When PAsO4 (Pnma) (-2.4% biaxial strain in the (001) plane) is calculated with PBE+D3(BJ) (remark: without LO-TO splitting), the top optical phonon is 1204 cm⁻¹.

We ran PBE on MgAg3 (P63/mmc) (on the lattice of MgCd3) (remark: without LO-TO splitting) and found that its top optical phonon is 127 cm⁻¹.

When RhMoAl2 (P4/mmm) is calculated with PET-OMat-S (machine-learned potential) (remark: without LO-TO splitting), the top optical phonon is 376 cm⁻¹.

When Sn2CGe (P-4m2) is calculated with r2SCAN (remark: without LO-TO splitting), the top optical phonon is 479 cm⁻¹.

When PdAuAgIn (R-3m) is calculated with MACE-MPA-0 (machine-learned potential) (remark: without LO-TO splitting), the top optical phonon is 144 cm⁻¹.

We ran r2SCAN on VTiSi (F-43m) (remark: doubtful; without LO-TO splitting) and found that its top optical phonon is 316 cm⁻¹.

We ran MACE-MPA-0 (machine-learned potential) on wurtzite AlN (P63mc) (-1.5% biaxial strain in the (0001) plane, other dimensions held) (remark: without LO-TO splitting) and found that its top optical phonon is 746 cm⁻¹. In the lab, AlN (F-43m) shows a highest zone-centre phonon of 646 cm⁻¹ (film, infrared spectroscopic ellipsometry).

When Li2TaNbO6 (R-3) is calculated with PW91 (remark: without LO-TO splitting), the top optical phonon is 874 cm⁻¹.

We ran PET-OMat-S (machine-learned potential) on Cd3ZnS4 (P3m1) (remark: without LO-TO splitting) and found that its top optical phonon is 308 cm⁻¹.

We ran PET-OMAD-S (machine-learned potential) on TaSi5Ge6 (Pmm2) (remark: without LO-TO splitting) and found that its top optical phonon is 390 cm⁻¹.

When a sheet of SnO is calculated with SevenNet-0 (machine-learned potential) (remark: without LO-TO splitting), the top optical phonon is 388 cm⁻¹.

We ran rVV10 on GeS2 (Ibam) (on the lattice of SiS2) (remark: without LO-TO splitting) and found that its top optical phonon is 438 cm⁻¹.